crystal, symmetry, case, method, remark, result, observed
Cd14Mg2TeS15, #123, -, r²SCAN, -, net magnetic moment μ 0.00 μ_B/atom, -
InF, Cmcm, -, optB86b-vdW, -, net magnetic moment μ 0.00 μ_B/atom, -
TlCo3O6, Cmcm, -, r²SCAN, -, shear modulus of elasticity 54 GPa; elastic modulus 138 GPa, -
Mo6K2Se3S3, #147, -, r2SCAN+rVV10, -, net magnetic moment μ 0.00 μ_B/atom, -
AgMg6ScS8, Fm-3m, -, r²SCAN, -, density ρ 3.18 g cm⁻³; ΔE vs. competing phases 21 meV atom⁻¹; crystal binding energy relative to isolated atoms 4.14 eV atom⁻¹, -
Zr2Sc6C7, #225, -, r²SCAN, -, net magnetic moment μ 0.00 μ_B/atom, -
rhombohedral tricalcium silicate, -, -, r²SCAN, -, compression modulus 109 GPa, -
Ir3Sn4O14, #65, -, r²SCAN, -, V/N 11.4 Å3/atom, -
TaCu3Sr2O6, #193, -, r²SCAN, -, V/N 16.0 Å3/atom, -
YAlO3 (yttrium orthoaluminate), #74, -, r²SCAN, -, V/N 10.1 Å3/atom, YAlO3 (P63/mmc): volume = 12.34 Å³/atom (diffraction)
ZnMo3Si5, #5, -, r²SCAN, -, shear modulus of elasticity 153 GPa; elastic modulus 368 GPa, -
TlInSe2 (thallium indium diselenide), #166, "neutral In monovacancy, in the indium-rich limit", r²SCAN, -, defect formation enthalpy ΔHf 3.14 eV, -
Pd3Te, #82, (110)-oriented surface, r²SCAN, -, adsorption energy of the undissociated CH4 molecule with the r²SCAN meta-GGA -0.09 eV, -
MgZrAs2, P-3m1, (01-13) surface, r²SCAN, -, electron work function 4.00 eV, -
MgRhGa2, Cmcm, (112) surface, r²SCAN, -, E_surf 1.16 J m-2, -
BiAsO3, #33, -, r²SCAN, -, shear modulus of elasticity 20 GPa; elastic modulus 49 GPa, -
Cd3K2Te4, #62, -, r2SCAN+rVV10, -, formation energy -0.80 eV atom⁻¹, -
BeIr3Si2, #164, (0001)-oriented surface, r²SCAN, -, electron work function 5.31 eV, -
HfScAsP, #194, -, r2SCAN+rVV10, -, compression modulus 119 GPa, -
NbKSe2, #194, (0001)-oriented surface, r2SCAN+rVV10, may be polar, E_surf 1.09 J m-2, -
Sr2Na3KTe2I4, #12, -, r2SCAN+rVV10, -, density ρ 4.01 g cm⁻³; ΔE vs. competing phases 40 meV atom⁻¹; crystal binding energy relative to isolated atoms 3.23 eV atom⁻¹, -
TiHf3Li8N8, #156, neutral N monovacancy, r²SCAN, -, vacancy-induced Δμ_tot 0.82 Bohr magnetons, -
Cd30Hg4Te, #1, -, r2SCAN+rVV10, -, net magnetic moment μ 0.00 μ_B/atom, -
Li2Ba2Mg2Al2GeSiN8, P-4, "gap: HSE06, wavelength: 589, thickness: 500", "r2SCAN with independent particles and HSE06's gap, at long wavelengths", -, independent-particle refractive index in the long-wavelength limit 2.16; independent-particle birefringence Δn in the long-wavelength limit 0.033, -